Calculated properties

## cubic lanthanum boride LaB$_6$ (Pm-3m)
vdW-DF2 results
formation energy: -0.55 eV per atom
measured: formation enthalpy = -400 kJ/mol (cubic hexaboride)

## orthorhombic perovskite NaMnF$_3$
vdW-DF-cx results
formation energy: -2.55 eV per atom

## cubic Laves phase SmRh$_2$
PBE+D3 results
formation energy: -0.69 eV per atom
measured: formation enthalpy = -196.5 kJ/mol (direct synthesis calorimetry at 1273 K)

## tetragonal Er-Au compound ErAu$_2$ (I4/mmm)
MS2 results
formation energy: -0.87 eV per atom